Calculated properties

crystal, space group, case, method, result, experiment
C₁₄H₈ClNO₂, P2₁2₁2₁, under an applied pressure of 1.5 GPa, r²SCAN+D3(BJ), lattice parameter a 6.649 Å; unit cell dimension b 6.982 Å; unit-cell parameter c 21.15 Å; ρ 1.743 g/cm3; mean nearest-neighbour distance 1.183 Å; shortest Cl–neighbor distance in the first coordination shell 1.727 Å, "C14H8ClNO2 (P212121): a = 6.819, b = 7.706, c = 21.749 Å (294 K, diffraction, on the paper's own axes)"
ScHf2Fe9, R-3m, -, DFT (r2SCAN), E_f -0.15 eV atom⁻¹, -